Simulation summary

compound; symmetry; functional; shear modulus [GPa]; Young's modulus [GPa]; Poisson ratio; density [g/cm³]; hydrostatic bulk modulus [GPa]; universal anisotropy index; experimental value
ScPdAgAl; F-43m; r²SCAN; 32.6; 89.9; 0.38; 7.09; 122; 0.73; -
YSc2AgC; P4/mmm; r²SCAN; 58.7; 145; 0.24; 4.96; 92.2; 0.21; -
Ba2Al2Si3; C2/m; r²SCAN; 29.0; 72.2; 0.25; 3.63; 47.3; 0.45; -
CaPd5Au2; I4/mmm; r²SCAN; 44.6; 121; 0.36; 12.2; 141; 1.5; -
C14H14CoN2O4; P-1; r2SCAN+rVV10; 8.7; 22.8; 0.31; 1.68; 14.2; 17; -
YRhGa5; P4/mmm; r²SCAN; 52.5; 133; 0.27; 7.14; 95.7; 0.22; -
Sr8AuP5; I-4; r2SCAN+rVV10; 26.1; 64.8; 0.24; 4.40; 42.0; 0.47; -
Mg4TaPd5; P4/mmm; r²SCAN; 55.0; 143; 0.30; 8.56; 120; 0.75; -
ordered LaSb0.8P0.2; I4/mmm; r2SCAN+rVV10; 35.3; 88.4; 0.25; 6.02; 59.7; 1.3; -
Ba2NiAuAs2; P-6m2; r2SCAN+rVV10; 32.5; 83.5; 0.29; 7.37; 63.8; 0.11; -
Cd(OH)2; Cm; r²SCAN; 20.9; 56.4; 0.35; 4.87; 63.3; 0.74; "density = 4.814 g/cm³ (γ, 293 K); Cd(OH)2 (P-3m1): bulk modulus = 37.6 GPa (powder, 300 K, X-ray diffraction in a diamond anvil cell)"
CeIrAl; Pnma; r²SCAN; 39.0; 105; 0.35; 10.1; 117; 0.25; -
BaPdPtAl; R3m; r²SCAN; 25.8; 68.4; 0.32; 8.20; 64.3; 0.24; -
Fe2GeO4; I41/a; r2SCAN+U; 64.6; 174; 0.34; 5.50; 186; 0.06; "Fe2GeO4 (Fd-3m): bulk modulus = 196 GPa; Fe2GeO4 (brunogeierite, Fd-3m): density = 5.51 g/cm³ (calculated from X-ray cell)"
CoBO3; P-1; r2SCAN+U; 29.2; 76.9; 0.32; 3.30; 50.6; 6.6; -
TiV2Fe; Immm; r²SCAN; 91.5; 238; 0.30; 6.57; 199; 0.36; -
InSbSeS2; P2_1/m; r2SCAN+rVV10; 14.0; 34.8; 0.24; 4.80; 18.6; 3.3; -
LiNdGe2; Pnma; r²SCAN; 45.4; 109; 0.20; 5.96; 58.4; 0.64; -
Ag2SnF7; C2/c; r²SCAN; 23.7; 61.0; 0.29; 5.76; 39.5; 1.7; -
La6TeSe2S3; C2/m; r2SCAN+rVV10; 38.3; 98.5; 0.29; 6.10; 76.6; 2.5; -
Ti2VTe6; C2/m; r2SCAN+rVV10; 20.0; 50.0; 0.25; 6.27; 31.0; 1.3; -
Ba3Mo2O6N2; R-3m; r²SCAN; 31.4; 82.7; 0.32; 5.45; 72.8; 0.38; -
LaYPd4Ge2; P-6m2; r²SCAN; 35.4; 95.3; 0.35; 8.48; 98.8; 0.32; -
Sr2MnNbO6; I4/m; r2SCAN+U; 79.7; 204; 0.28; 5.57; 156; 0.18; -